Calculated properties

r2SCAN meta-GGA predicts that Al$_{6}$Pd$_{5}$Rh in Cmmm, no. 65 has an average volume per atom of 14.1 Å^3/atom. r²SCAN+rVV10 predicts that AuBi$_{6}$Rh in C2/m, no. 12 has an average volume per atom of 30.1 Å^3/atom. Experiment gives O3SrTe (C2) a volume of 17.89 Å³/atom (295 K, diffraction). r²SCAN+rVV10 gives O$_{3}$SrTe in R$\bar{3}$, no. 148 an average volume per atom of 18.3 Å^3/atom. r²SCAN+rVV10 predicts that AuBa$_{2}$CuP$_{2}$ in P$\bar{6}$m2, no. 187 has an average volume per atom of 24.3 Å^3/atom. r²SCAN+rVV10 gives CsRbSe2 in P-62m an average volume per atom of 41.1 Å^3/atom. r²SCAN+U+rVV10 gives AgBr$_{5}$KMn in C2/c, no. 15 an average volume per atom of 31.0 Å^3/atom. r²SCAN+U gives Co$_{2}$LaO$_{8}$Sr$_{3}$ in Cm, no. 8 an average volume per atom of 13.0 Å^3/atom. r2SCAN meta-GGA gives GaPtRh in Pnma, no. 62 an average volume per atom of 14.3 Å^3/atom. r2SCAN meta-GGA gives Na3Cu2IrO6 in C2/m an average volume per atom of 10.5 Å^3/atom. r2SCAN meta-GGA predicts that HfTi$_{2}$ in P6/mmm, no. 191 has an average volume per atom of 19.1 Å^3/atom. r2SCAN meta-GGA predicts that C$_{5}$Ni$_{3}$Sr$_{4}$ in C2/m, no. 12 has an average volume per atom of 17.7 Å^3/atom. In the lab, BaNi2Si2 (Cmcm) shows a volume of 19.70 Å³/atom (diffraction). r2SCAN meta-GGA gives BaNi2Si2 in I4/mmm an average volume per atom of 19.5 Å^3/atom.